Simulation summary

LDA predicts that ordered KTa0.5Nb0.5O3 (P4/mmm) has a cell parameter a of 3.953 Å, a cell length c of 7.906 Å, a density ρ of 6.024 g/cc, a mean NN distance of 2.139 Å, a minimum first-shell coordination distance d_min of O of 1.976 Å and a maximum first-shell bond length around oxygen of 1.977 Å.

PBEsol gives GeSnW (C2/m) an E_form of 0.19 eV atom⁻¹.

PBEsol predicts that O3Sc2 (R-3c) (-1% axial strain in the [0001] direction) has a static dielectric constant κ of 20.1. In experiments on unstrained O3Sc2 (bixbyite, Ia-3), the static permittivity is 14.

HSE06@PBE gives CdSiO3 (C2/m) (-4.5% biaxial strain in the (100) plane, other dimensions held) a calculated Eg^dir of 4.025 eV. Experiment gives unstrained CdSiO3 (P21/c) a band gap of 5.1 eV (powder, 10 K, synchrotron UV-VUV luminescence excitation edge).

PW91 predicts that CGaY3 (Pm-3m) has a calculated energy gap of 0.00 eV.

rev-vdW-DF2 predicts that HfSe4Ta (P-6m2) has a mean atomic volume of 23.2 Å3/atom.

PET-MAD-S 1.6+D3(BJ) (machine-learned potential) gives ordered In0.5Al0.5Sb (I-42d) ((001) in-plane biaxial strain of +2%) (remark: without LO-TO splitting) a highest optical phonon frequency at Γ of 305 1/cm.

r2SCAN gives Ba2NbO6Y (Fm-3m) (remark: doubtful) an electron effective mass of 0.71 m_e.

revPBE predicts that Ca2TiMnO6 (P4/mmm) (at 12 GPa) (remark: not the ground state) has a total magnetic moment per atom of 0.30 μB/atom.

PBE gives CsF4Ga (I-4m2) a static dielectric constant κ of 6.5.

PET-OMAD-S+D3(BJ) (machine-learned potential) predicts that SSeZr (P3m1) has a G_VRH of 31.88 GPa, an E_Hill of 77.98 GPa, an elastic stiffness coefficient c11 of 122.8 GPa, an elastic stiffness coefficient c12 of 28.35 GPa, an elastic stiffness coefficient c13 of 18.37 GPa and an elastic stiffness coefficient c33 of 67.11 GPa.

PBE predicts that CN2Nb2Ta (Cm) has an E_form of -0.88 eV atom⁻¹.